formula; space group; system; functional; remark; result; measured
Pt3S4TeSe; Cm; -; rVV10; -; ΔH_f -0.40 eV atom⁻¹; -
TiTaGaC; P-3m1; +3% biaxial strain in the (0001) plane; PBEsol; -; lowest optical phonon frequency at Γ (imaginary shown as negative) 77.52 1/cm; -
GaIn2La3; P-3m1; -; r2SCAN+D3(BJ); -; ΔH_f -0.63 eV atom⁻¹; -
Sn2Ge3S2Te3; Cm; uniaxial strain ε = +0.5% along [100]; PBEsol; without LO-TO splitting; top zone-centre optical mode 232 1/cm; -
Al2In2AsBi3; Pmm2; -; LDA; -; bulk modulus B_0 47 GPa; -
Cu3Ru; Pm-3m; -; PBEsol; -; bulk modulus B_0 203 GPa; -
Zn3Mg2S4Se; R3m; -; PBEsol; -; ΔH_f -1.02 eV atom⁻¹; -
IrNaSe2; R3m; using the NaIrS2 cell parameters; GW (G₀W₀@r2SCAN); -; computed E_g (direct) 1.487 eV; -
Al3InSb4; Pmm2; -; HSE06; -; lowest optical phonon frequency at Γ (imaginary shown as negative) 49.78 1/cm; -
Mn2CaP2; P-3m1; +1.5% uniaxial deformation along [0001], cell otherwise fixed; TPSS; -; "average DOS within approximately ±0.2 eV of the Fermi level 0.616 states/eV per atom; spin polarization near E_F 17.55 %; largest on-site spin moment 2.161 μB"; unstrained Mn2CaP2 (P-3m1): ordered moment 4.2 μB (single crystal, for Mn, 6 K, single-crystal neutron diffraction)
RhKSe2; R-3m; using the RbRhSe2 cell parameters; GW (G₀W₀@HSE06); -; computed E_g (direct) 2.203 eV; -
Ba3Hf2PbO9; P-3m1; -; PBEsol; without LO-TO splitting; top zone-centre optical mode 783 1/cm; -
Zn2SSe; P-4m2; biaxial ε_∥ = +2.4%, (001) plane; PBEsol; -; computed energy band gap 1.46 eV; -
RhIrScMg; F-43m; -; PET-OMAD-S (machine-learned potential); -; V/N 15.4 Å³/atom; -
Y6C3Se2S; C2/m; biaxial ε_∥ = +1.5%, (001) plane; r2SCAN+D3(BJ)-ATM; -; "energy relative to the unstrained structure 6.299 meV atom⁻¹; mean in-plane normal stress in the tension-positive convention 3.367 GPa"; -
NbTaAsP; Pmm2; biaxial ε_∥ = -3%, (001) plane; r2SCAN; -; "average DOS within approximately ±0.2 eV of the Fermi level 0.129 states/eV per atom; energy relative to the unstrained structure 35.78 meV atom⁻¹; mean in-plane normal stress in the tension-positive convention -11.54 GPa"; -
MoNbSeTe3; P3m1; biaxial ε_∥ = +3%, (0001) plane; rVV10; doubtful: two programs disagree under rVV10; average DOS within approximately ±0.2 eV of the Fermi level 0.467 states/eV per atom; -
TiW3C4; Pmm2; -; r2SCAN; -; V/N 10.5 Å³/atom; -
Zr3ZnPtNiAl3; P-6; -; PBEsol; doubtful: the average over energy may be far from the value at the Fermi level itself, and can even change the other way; average DOS within approximately ±0.2 eV of the Fermi level 0.422 states/eV per atom; -
Zn6AuAg2Hf3; Immm; -; HSE06; -; V/N 16.7 Å³/atom; -
VRh; P2/m; -; PBEsol; -; lowest optical phonon frequency at Γ (imaginary shown as negative) 115.5 1/cm; -
PbZrBa2O6; Fm-3m; uniaxial strain ε = +0.5% along [111]; PBEsol; -; V/N 15.1 Å³/atom; -
Ga2V2Y; I4/mmm; under 10 GPa pressure; r2SCAN+SOC; -; average DOS within approximately ±0.2 eV of the Fermi level 0.851 states/eV per atom; -
Sn3Pb2Si3; Amm2; at 3 GPa; r2SCAN; -; "largest Sn–ligand distance in the first coordination shell 2.859 angstrom; (V − V_0)/V_0 -5.332 %"; -